First-principles data

Crystal & Symmetry & Case & experimental value & Theory & Theoretical direct gap E$_{g}$,dir [eV] \\
\hline
SnRbBr$_{3}$ & Pm$\bar{3}$m & (111)-plane biaxial strain: +1% & - & GW (G0W0 from PBE) & 1.233 \\
ordered Ga$_{0.75}$Al$_{0.25}$N & Pm & (001)-plane biaxial strain: -2% & Ga0.75Al0.25N (alloy, P63mc): band gap 3.95 eV (film, 106 nm, 300 K, spectroscopic ellipsometry) & DFT (PBE) & 2.351 \\